{"compound": "zinc manganese titanium oxide (ZnMn2TiO6)", "space_group": "R3, #146", "system": "+1.5% isotropic strain within the (0001) plane", "method": "DFT-PBEsol", "remark": "doubtful: two programs disagree under PBEsol", "electron effective mass [m_e]": 2.21}
{"compound": "HgSeTe4Zn4", "space_group": "P1, #1", "system": "+0.8% isotropic strain within the (001) plane", "method": "hybrid DFT (HSE06)", "calculated smallest direct gap [eV]": 1.521, "energy relative to the unstrained cell [meV/atom]": 0.750, "mean in-plane stress, positive in tension [GPa]": 0.617}
{"compound": "VPdPt", "space_group": "Fmm2", "method": "r2SCAN+SOC", "remark": "doubtful: it includes the strain energy of another functional's geometry", "formation energy [eV/atom]": -0.5}
{"compound": "CoPtNiSi3", "space_group": "Pmm2", "system": "-3.6% uniaxial strain along [100]", "method": "DFT-PBEsol", "density of states within about 0.2 eV of the Fermi level [states/eV per atom]": 0.554, "energy relative to the unstrained cell [meV/atom]": 2.098, "uniaxial stress, positive in tension [GPa]": -0.879}
{"compound": "vanadium molybdenum oxide (V2MoO8)", "space_group": "Cmm2, #35", "system": "-1% isotropic strain within the (010) plane", "method": "evGW0@PBEsol", "calculated smallest direct gap [eV]": 2.867}
{"compound": "Ge7Si", "space_group": "P-4m2", "method": "WC", "remark": "doubtful: the gap is so narrow that the bands may be crossed or inverted", "calculated band gap [eV]": 0.1}
{"compound": "Sc6CuAuAl4 intermetallic", "space_group": "I4/mmm, #139", "method": "hybrid DFT (HSE06)", "bulk modulus [GPa]": 87}
{"compound": "CH8N4O4S", "space_group": "P-1, #2", "system": "at 2 GPa", "method": "r2SCAN+D3(BJ)", "longest distance from H to its first shell of neighbours [Å]": 1.049, "change in volume [%]": -8.797}
{"compound": "LaOH", "space_group": "R-3m", "method": "DFT (r2SCAN)", "volume [Å³/atom]": 16}
{"compound": "Fe4PtPdNi2 intermetallic", "space_group": "Cmmm, #65", "system": "at 5 GPa", "method": "PBEsol+DMFT", "largest lasting moment of a d shell in the paramagnet [μB]": 2.305, "largest instantaneous moment of a d shell [μB]": 2.631}
{"compound": "AgAsCdS4", "space_group": "I-4, #82", "method": "DFT (r2SCAN)", "elastic Debye temperature [K]": 183.2}
{"compound": "ordered In0.75Ga0.25Se", "space_group": "R3m, #160", "system": "+2% isotropic strain within the (0001) plane", "method": "GW (G0W0@r2SCAN)", "calculated band gap [eV]": 1.0}
{"compound": "C2I4O2Pt2", "space_group": "C2/c, #15", "system": "under biaxial strain of -2.25% in the (001) plane, other dimensions fixed", "method": "HSE06+D3(BJ)", "calculated band gap [eV]": 2.5}
{"compound": "cesium potassium silver antimonide (Cs3K2AgSb2)", "space_group": "R-3m, #166", "system": "-1.2% isotropic strain within the (10-10) plane", "method": "AM05", "electron effective mass [m_e]": 0.17}
{"compound": "Ti2TaV3C4", "space_group": "P-3m1", "system": "at 4 GPa", "method": "PBEsol+DMFT", "largest lasting moment of a d shell in the paramagnet [μB]": 0.556, "largest instantaneous moment of a d shell [μB]": 1.853, "mass enhancement of the quasiparticles": 1.498}
{"compound": "Pt4MgGa5 intermetallic", "space_group": "Cm, #8", "system": "under uniaxial strain of +1% in the [001] direction", "method": "CHGNet 0.3.0 (machine-learned potential)", "remark": "doubtful: it relaxed to a cell whose proportions differ from the given one's by over 8%", "energy relative to the unstrained cell [meV/atom]": 0.072, "uniaxial stress, positive in tension [GPa]": 0.115}
{"compound": "molybdenum manganese selenide (MoMnSe4)", "space_group": "C2/m, #12", "method": "SOGGA", "density of states within about 0.2 eV of the Fermi level [states/eV per atom]": 0.647, "spin polarisation near the Fermi level [%]": 8.61, "largest spin moment on one atom [μB]": 2.539}
{"compound": "ε-FeSi", "space_group": "P213, #198", "measured": "Debye temperature = 690 K (from elastic constants, ultrasonic elastic constants)", "method": "DFT-PBEsol", "longitudinal speed of sound in a polycrystal [km/s]": 8.213, "transverse speed of sound in a polycrystal [km/s]": 4.787, "elastic Debye temperature [K]": 717.6}
{"compound": "Ti5MoFe6 intermetallic", "space_group": "Immm, #71", "method": "DFT-PBEsol", "formation energy [eV/atom]": -0.4}
{"compound": "Fe8Al2Si", "space_group": "C2/m", "system": "spins alternating (010) planes", "method": "DFT (r2SCAN)", "magnetic moment [μB/atom]": 0.0}
{"compound": "normal spinel Mg2SnO4", "space_group": "Fd-3m", "method": "DFT-PBEsol", "remark": "without LO-TO splitting", "highest zone-center phonon [cm-1]": 700}
{"compound": "silver indium tin antimonide (Ag2In2SnSb)", "space_group": "R3m, #160", "method": "MACE-MPA-0 (machine-learned potential)", "formation energy [eV/atom]": 0.0}
{"compound": "TaAl2 intermetallic", "space_group": "Fddd, #70", "method": "DFT (r2SCAN)", "formation energy [eV/atom]": -0.1}
{"compound": "Zr3TaPt4Pd8 intermetallic", "space_group": "I4/mmm, #139", "method": "GAM", "volume [Å³/atom]": 17}